DFT results

[r²SCAN+SOC] Sr-Ag-In compound Sr2Ag3In [Cm], at 3 GPa: volume = 25.0 Å³/atom
[r²SCAN-L] Sr-Mg-Sn compound SrMg2Sn2 [I4/mmm]: volume = 27.9 Å³/atom
[DFT-r2SCAN] sodium tetrahydrogallate (NaGaH4) [F-43m]: volume = 13.6 Å³/atom; vs lab value: NaGaH4 (Cmcm): volume 13.32 Å³/atom (diffraction)
[AM05] InSbO3 [R3m], at 3 GPa: volume = 15.2 Å³/atom
[SevenNet-0 (machine-learned potential)] Sc-Au compound ScAu5 [F-43m]: volume = 19.3 Å³/atom
[DFT-HSE06] rock-salt SnSe [Fm-3m], -1.5% uniaxial strain along [111]: volume = 26.9 Å³/atom; vs lab value: unstrained SnSe (Fm-3m): volume 27.27 Å³/atom (diffraction)
[HISS] Ni-Pb compound Ni3Pb [Pm-3m]: volume = 13.0 Å³/atom
[DFT-r2SCAN] kesterite Cu2CdGeSe4 [I-4]: volume = 23.2 Å³/atom
[MACE-MPA-0 (machine-learned potential)] zirconium niobium aluminum carbide ZrNbAlC [P63mc]: volume = 16.0 Å³/atom
[DFT-PBEsol] Si4C3Ge [P-43m], at 16 GPa: volume = 11.6 Å³/atom
[LDA+U] manganese monoxide (MnO) [Cmc21], -2% biaxial strain in the (001) plane: volume = 12.5 Å³/atom; vs lab value: unstrained MnO (Fm-3m): volume 10.97 Å³/atom (diffraction)
[r²SCAN+D3(BJ)] Sn2TiS2Se4 [P-3m1], -1.5% biaxial strain in the (0001) plane: volume = 23.4 Å³/atom
[DFT-r2SCAN] scandium indium nitride ScIn2N3 [P-3m1], -1.5% biaxial strain in the (0001) plane: volume = 12.0 Å³/atom
[GFN1-xTB (tight binding)] SnC7Si4 [P1]: volume = 13.0 Å³/atom
[SevenNet-0+D3(BJ) (machine-learned potential)] zinc metatitanate (ZnTiO3) [Cmc21]: volume = 10.7 Å³/atom
[DFT-PBEsol] ZnAu2Al [P4/mmm]: volume = 15.6 Å³/atom
[SOGGA] monoclinic aluminium niobate [C2/m], +2% biaxial strain in the (001) plane: volume = 12.0 Å³/atom
[DFT-r2SCAN] Nb4VCrC2N4 [Cm], +1.5% biaxial strain in the (100) plane: volume = 10.4 Å³/atom
[PET-OMat-S (machine-learned potential)] Cd5HgTe6 [P31m]: volume = 36.5 Å³/atom
[DFT-PBEsol] anticotunnite lithia, +1.6% uniaxial strain along [100]: volume = 7.7 Å³/atom; vs lab value: unstrained Li2O (Fm-3m): volume 8.18 Å³/atom (diffraction)
[MACE-MPA-0 (machine-learned potential)] Mn-Fe-Co compound MnFe2Co3 [P4/mmm], +2.4% biaxial strain in the (110) plane: volume = 12.1 Å³/atom
[HSE12] lanthanum cobalt nickel phosphide LaCoNiP2 [I-4m2], +2% biaxial strain in the (001) plane (remark: doubtful: it relaxed to a cell whose proportions differ from the given one's by over 8%): volume = 15.3 Å³/atom
[r²SCAN+rVV10] ordered MgS0.25Te0.75 [Amm2]: volume = 30.3 Å³/atom
[DFT-PBEsol] niobium germanide NbGe [P213]: volume = 16.6 Å³/atom
[DFT-PBEsol] Zr-Au-Ag compound ZrAuAg2 [Pmm2]: volume = 18.0 Å³/atom
[DFT-r2SCAN] ordered Zr0.5Hf1.5Ta [P4/mmm]: volume = 20.9 Å³/atom
[DFT-r2SCAN] La3Y2LuSb3As3 [Cm]: volume = 29.4 Å³/atom
[MACE-MPA-0 (machine-learned potential)] FeRuPt2 [P4/mmm]: volume = 14.5 Å³/atom
[optB88-vdW] CdIn2SiO6 [R3]: volume = 11.9 Å³/atom
[DFT (LDA)] HfSn2SiO8 [I-4m2]: volume = 11.7 Å³/atom
[PET-OMat-S (machine-learned potential)] Fe2P-type Pd2Ge: volume = 15.4 Å³/atom
[DFT-r2SCAN] tungsten germanide WGe [P213], -3% uniaxial strain along [111]: volume = 15.1 Å³/atom